GeSiCSn (P3m1), Sb substituting for Sn, 1 out of 9 by PET-OMat-S (machine-learned potential) → substitution energy 1.0 eV
alpha-MgH2 (P42/mnm), (100) surface, 20.1 Å film by HSE06 → electron affinity 2.5 eV
vacancy-ordered double perovskite Cs₂PbCl₆, Sb substituting for Pb, 1 out of 4 by PBE → lattice constant a 10.79 Å, change in volume per atom -0.936 %
stishovite (SiO₂) (P4₂/mnm), (110) surface plane, 8.9 Å thin film by HSE06@PBE → calculated band gap 5.6 eV; vs measured: bulk SiO2 (P42/mnm): optical gap = 8.75 eV (single crystal, 290 K, optical absorption threshold)
BaZnPF (100) surface (P4/nmm), 6.3 Å thin film by vdW-DF2 → ionization energy 3.7 eV
CdI2-type PtO₂, nanosheet, number of layers: 4 by r²SCAN+D3(BJ) → hole mass (harmonic mean over directions) 1.915 m_e
ScVSi₄ (F222) by MACE-MPA-0 (machine-learned potential) → bulk modulus 141 GPa
molybdite (MoO₃), nanosheet, number of layers: 2 by rev-vdW-DF2 → mean distance to the nearest neighbour 1.769 Å, height between the outermost atoms 13.50 Å, mean spacing of the layers 7.195 Å
MgZnSe2 (P3m1), neutral Se vacancy (next to 3 Mg and 1 Zn), 36-atom cell, from the pure elements by PBE → defect formation energy 3.6 eV
SiGeO₄ (100) surface (Cmmm), 6.1 Å thin film by optB88-vdW → ionization energy 8.3 eV
MgZnTe2 (Pmn21) by MACE-MPA-0 (machine-learned potential) → volume 32 Å³/atom
PtNiGeSi (010) surface (Pmc2₁), 6.0 Å thin film by PBE → work function 4.7 eV